We ran PBE on tetragonal NaAgSe (No. 129) (+1.5% equibiaxial strain in (001)) (remark: doubtful: the pseudopotential, basis or grid may have caused an error) and found that its lowest optical phonon frequency at Γ (imaginary shown as negative) is 58.31 cm^-1.
We ran PBEsol on rhombohedral ordered Cd₀.₅Hg₀.₅S₀.₅Te₀.₅ (No. 160) (external pressure of 0.5 GPa) and found that its lowest optical phonon frequency at Γ (imaginary shown as negative) is 22.42 cm^-1.
We ran PBEsol on hexagonal MnSe (No. 194) and found that its lowest optical phonon frequency at Γ (imaginary shown as negative) is 98.89 cm^-1.
When orthorhombic ZnAuCu (No. 74) is calculated with PET-MAD-S 1.6 (machine-learned potential), the lowest optical phonon frequency at Γ (imaginary shown as negative) is -60.84 cm^-1.
When zinc-blende GaP (F-43m) (+1.6% biaxial strain in the (001) plane) is calculated with GFN1-xTB (tight binding), the lowest optical phonon frequency at Γ (imaginary shown as negative) is 290.6 cm^-1.
We ran PBE on Zn3S2Te (I-4m2) (-1.5% biaxial strain in the (001) plane) and found that its lowest optical phonon frequency at Γ (imaginary shown as negative) is 59.00 cm^-1.
When tetragonal ordered AlAs₀.₅Sb₀.₅ (No. 115) (+2% equibiaxial strain in (001)) is calculated with PBEsol, the lowest optical phonon frequency at Γ (imaginary shown as negative) is 76.58 cm^-1.
We ran PBE on rutile HfO₂ and found that its lowest optical phonon frequency at Γ (imaginary shown as negative) is 94.04 cm^-1 and its direction-averaged optical dielectric constant is 4.644. In the lab, HfO2 (phase not stated) shows an electronic permittivity of 4 (refractive index squared).
We ran r2SCAN on triclinic Si₂GeN₄ (No. 1) (+1% axial strain in the [010] direction) and found that its lowest optical phonon frequency at Γ (imaginary shown as negative) is 152.8 cm^-1, its direction-averaged optical dielectric constant is 4.265 and its polarization-averaged long-wavelength refractive index is 2.065.
When Ga4Se3S (P3m1) is calculated with PBE+D3(BJ), the lowest optical phonon frequency at Γ (imaginary shown as negative) is 19.52 cm^-1.
When B3 ZnO (-1.5% (111) biaxial strain, out-of-plane dimension fixed) is calculated with PBE, the lowest optical phonon frequency at Γ (imaginary shown as negative) is 381.9 cm^-1.
When purple gold (AuAl₂) (+0.5% axial strain in the [111] direction) is calculated with PET-OMAD-S (machine-learned potential), the lowest optical phonon frequency at Γ (imaginary shown as negative) is 219.2 cm^-1.
When monoclinic BiVO₄ (No. 10) is calculated with MACE-MPA-0 (machine-learned potential) (remark: doubtful: it relaxed to a cell whose proportions differ from the given one's by over 8%), the lowest optical phonon frequency at Γ (imaginary shown as negative) is -54.65 cm^-1.
When iodargyrite (AgI) is calculated with PBEsol, the lowest optical phonon frequency at Γ (imaginary shown as negative) is 19.29 cm^-1.
When tetragonal ordered Sn₀.₇₅Ge₀.₂₅ (No. 115) (-2.4% (001) biaxial strain, out-of-plane dimension fixed) is calculated with GFN1-xTB (tight binding), the lowest optical phonon frequency at Γ (imaginary shown as negative) is -29.50 cm^-1.
We ran SevenNet-0 (machine-learned potential) on Li2HfWO6 (R3) and found that its lowest optical phonon frequency at Γ (imaginary shown as negative) is 130.3 cm^-1.
We ran rev-vdW-DF2 on 1T-TiTe2 (P-3m1) (-0.8% biaxial strain in the (0001) plane) and found that its lowest optical phonon frequency at Γ (imaginary shown as negative) is 99.19 cm^-1.
When CuPt-ordered In₀.₅Ga₀.₅Sb (external pressure of 1 GPa) is calculated with r2SCAN, the lowest optical phonon frequency at Γ (imaginary shown as negative) is 36.63 cm^-1.
When TiCo2 (Fd-3m) (on the lattice of ZrCo2) is calculated with r2SCAN (remark: doubtful), the lowest optical phonon frequency at Γ (imaginary shown as negative) is 112.4 cm^-1.
We ran LDA on 2H-Si (+1% (101̄0) biaxial strain, out-of-plane dimension fixed) and found that its lowest optical phonon frequency at Γ (imaginary shown as negative) is 104.0 cm^-1.
When YAP (YAlO₃) is calculated with PBE, the lowest optical phonon frequency at Γ (imaginary shown as negative) is 123.2 cm^-1, the direction-averaged optical dielectric constant is 4.113 and the polarization-averaged long-wavelength refractive index is 2.028. When YAlO3 (Pnma) is measured, the electronic permittivity is 3.677 (orthorhombic distorted perovskite (Pbnm), single crystal, along a, 300 K, spectroscopic ellipsometry) and the refractive index is 1.95 (single crystal, at 370 nm, Ce-activated).
When rhombohedral Bi₂S₃ (No. 166) is calculated with MACE-MPA-0+D3(BJ) (machine-learned potential), the lowest optical phonon frequency at Γ (imaginary shown as negative) is 45.91 cm^-1.
We ran PBE+D3(BJ) on alpha-BeBr₂ (uniaxially strained by -3.6% along [001], zero transverse strain) and found that its lowest optical phonon frequency at Γ (imaginary shown as negative) is 52.17 cm^-1, its direction-averaged optical dielectric constant is 3.209 and its polarization-averaged long-wavelength refractive index is 1.792.
When B2NP (R3m) (+1.5% biaxial strain in the (0001) plane) is calculated with PET-OMAD-S (machine-learned potential), the lowest optical phonon frequency at Γ (imaginary shown as negative) is 291.7 cm^-1.
We ran PBEsol on RbThCuS3 (Cmcm) and found that its lowest optical phonon frequency at Γ (imaginary shown as negative) is 41.79 cm^-1, its direction-averaged optical dielectric constant is 5.636 and its polarization-averaged long-wavelength refractive index is 2.374.
When tetragonal PdO (No. 131) (same cell size and shape as NiO) is calculated with SevenNet-0 (machine-learned potential), the lowest optical phonon frequency at Γ (imaginary shown as negative) is 90.00 cm^-1.
We ran PET-OMat-S (machine-learned potential) on orthorhombic Hg₃Sb (No. 47) and found that its lowest optical phonon frequency at Γ (imaginary shown as negative) is 16.18 cm^-1.
When trigonal SiO₂ (No. 152) (+3.6% equibiaxial strain in (0001)) is calculated with LDA, the lowest optical phonon frequency at Γ (imaginary shown as negative) is 106.5 cm^-1, the direction-averaged optical dielectric constant is 2.439, the polarization-averaged long-wavelength refractive index is 1.562 and the birefringence n_∥ − n_⊥ relative to the optic axis is -0.002. Experiment gives unstrained SiO2 (quartz, P3121) a refractive index of 1.553 (at 589.3 nm, 293 K) and a size of the birefringence of 0.009 (approximate value). Experiment gives unstrained SiO2 (α-quartz, P3121) an electronic permittivity of 2.4.
When rhombohedral TlBiTe₂ (No. 166) is calculated with SevenNet-l3i5 (machine-learned potential), the lowest optical phonon frequency at Γ (imaginary shown as negative) is 33.90 cm^-1.
We ran PBE on orthorhombic HfTaSi (No. 62) and found that its lowest optical phonon frequency at Γ (imaginary shown as negative) is 89.23 cm^-1.
We ran PBEsol on orthorhombic Al₃As₂Sb (No. 44) (-1% equibiaxial strain in (001)) and found that its lowest optical phonon frequency at Γ (imaginary shown as negative) is 68.85 cm^-1.
When hexagonal MoCo₂ (No. 194) is calculated with EAM (force field), the lowest optical phonon frequency at Γ (imaginary shown as negative) is 40.66 cm^-1.